[SevenNet-l3i5 (machine-learned potential)] Sr2GeSe4 [P2_1/m]: cell volume per atom = 29.4 Å³ per atom [experiment: Sr2GeSe4 (Ama2): volume 28.70 Å³/atom (diffraction)]
[HSE] YAg2Ga2 [I4/mmm]: cell volume per atom = 19.8 Å³ per atom
[GGA-PBEsol] Y3LuB4 [Cm], ε_biax = -1.6% in the (001) plane: cell volume per atom = 17.0 Å³ per atom
[HISS] rock-salt InTe: cell volume per atom = 29.8 Å³ per atom [experiment: volume 29.22 Å³/atom (diffraction)]